Calculated properties

With HSE06 hybrid DFT, we obtain for AgKO [I4/mmm, no. 139] a volume per atom of 22.6 Å³ per atom. Experiment gives it a volume of 22.40 Å³/atom (diffraction). With r2SCAN+U, we obtain for FeLaCaO$_4$ [P4/nmm, no. 129] a magnetization M of 0.00 Bohr magnetons per atom. Calculations on VPbO$_3$ [P4mm, no. 99] (double counting: following, kelvin: 600) with PBEsol+DMFT at 600 K, paramagnetic yield a gap in the paramagnetic DMFT spectral function of 0.5 eV, a maximum persistent local magnetic moment along one axis in the paramagnetic state (DMFT) of 1.0 μ_B and a largest equal-time local moment along one axis in DMFT of 1.58 μ_B. Calculations on Fe3Sc2Ga3S12 [P63] with r2SCAN meta-GGA yield a density of 3.24 g/cm3 and an atomization energy per atom of 4.29 eV per atom. Calculations on Zr4Mn5Co7Ir4 [I-4] with r2SCAN meta-GGA yield a magnetization M of 1.52 Bohr magnetons per atom. With DFT (PBE), we obtain for Fe$_3$Na$_2$Cl$_8$ [R3m, no. 160] a volume per atom of 22.8 Å³ per atom. Calculations on Al$_5$Ni$_{15}$Ce$_4$ [Amm2, no. 38] with r2SCAN meta-GGA yield a formation enthalpy of -0.46 eV per atom. With r2SCAN+rVV10, we obtain for RbAg2VSe4 [I-42m] a magnetization M of 0.00 Bohr magnetons per atom. With r2SCANh, we obtain for tristrontium diphosphide [P$\bar{3}$m1, no. 164] a theoretical electronic band gap of 2.02 eV. With r2SCANh, we obtain for K3ZnPH2 [Imm2] a formation enthalpy of -0.30 eV per atom. With r2SCAN+U fit to orders, Monte Carlo, we obtain for CoFe2O4 [P4122] (transition: Curie) a Curie temperature from exchange parameters fitted to energies of magnetic configurations of 720 K. In the lab, CoFe2O4 (spinel, Fd-3m) shows a Curie temperature of 523 °C. Calculations on NbZr$_2$Br$_6$ [P$\bar{1}$, no. 2] (non-spin-polarized) with r2SCAN+rVV10 yield a volume per atom of 26.6 Å³ per atom. Calculations on Os$_2$CoV$_3$Ta$_2$ [Pm, no. 6] with r2SCAN meta-GGA yield a magnetization M of 0.00 Bohr magnetons per atom. With r2SCAN meta-GGA, we obtain for MnMgN$_2$ [R$\bar{3}$m, no. 166] a maximum magnetic moment on an individual atom of 2.56 μ_B, a μ_0M_s of 0.00 T and an energy by which FM order is favored over the best competing order of -38 meV per magnetic atom. Calculations on PtPoO$_4$ [C2/m, no. 12] with r2SCAN+rVV10 yield a formation enthalpy of -0.76 eV per atom. Calculations on orthorhombic magnesium silicon nitride [Pna2$_1$, no. 33] with HSE06 hybrid DFT yield a theoretical direct gap E$_g$^dir of 6.00 eV, a density of 3.16 g/cm3 and a decomposition energy (negative if stable) of -215 meV/atom. In experiments on it, the density is 3.12 g/cm³ (X-ray density, X-ray powder diffraction). In experiments on MgSiN2 (Pna21), the smallest direct gap is 6.35 eV (film, optical transmittance).